Calculated properties

| Formula | Space group | System | Method | Remark | Maximum zone-center phonon frequency (no LO-TO splitting) [cm^-1] | measured |
|---|---|---|---|---|---|---|
| trigonal GST-147 | - | (0001) in-plane biaxial strain of +2.4%, no out-of-plane cell relaxation | rVV10 | without LO-TO splitting | 150 | - |
| ordered InP0.5As0.25Sb0.25 | P-4m2 | under 4 GPa pressure | PBE+D4 | without LO-TO splitting | 327 | - |
| BaFe2HfO6 | R3 | - | DFT (PBE) | without LO-TO splitting | 619 | - |
| MoSSe | P6_3mc | +1.6% (0001) biaxial strain | GFN1-xTB (tight binding) | doubtful: it relaxed to a cell whose proportions differ from the given one's by over 8%; without LO-TO splitting | 358 | MoSSe (Janus 2H-type monolayer, P3m1): highest zone-centre phonon = 441 cm⁻¹ (monolayer, 298 K, Raman) |